DFT results

compound	symmetry	observed	theory	V/N [Å3/atom]
La2 Na1 O6 Os1	P2_1/c, no. 14	volume = 13.38 Å³/atom (294 K, diffraction)	r2SCAN meta-GGA	13.5
NbO2F	Cc	-	r2SCAN meta-GGA	14.8
N3 Sc2 Ti2	C2/m, no. 12	-	r2SCAN meta-GGA	12.0
Ag3 Na1 S2	Fd-3m, no. 227	volume = 19.66 Å³/atom (diffraction)	r2SCAN meta-GGA	19.9
Ba3 Mg1 O8 Si2	P-3, no. 147	-	r2SCAN meta-GGA	14.2
V2CAs MAX phase	-	-	r2SCAN meta-GGA	11.8
In2 S5 Te1	P1, no. 1	-	r2SCAN+rVV10	27.6
Cl1 O4 S1 Tl1 Zn1	P2_1/c, no. 14	volume = 17.54 Å³/atom (diffraction)	r2SCAN meta-GGA	17.5
Ba2 Fe2 Li1 N3	C2/c, no. 15	-	r2SCAN meta-GGA	17.1
cubic SrMnO3	-	SrMnO3 (P63/mmc): volume = 11.64 Å³/atom (diffraction)	r2SCAN+U	11.0
CuIn2AsTe2	I-4m2	-	r2SCAN+rVV10	29.3
K3 O7 Sc1 Si2	P6_3/mmc, no. 194	volume = 14.28 Å³/atom (diffraction)	r2SCAN meta-GGA	14.4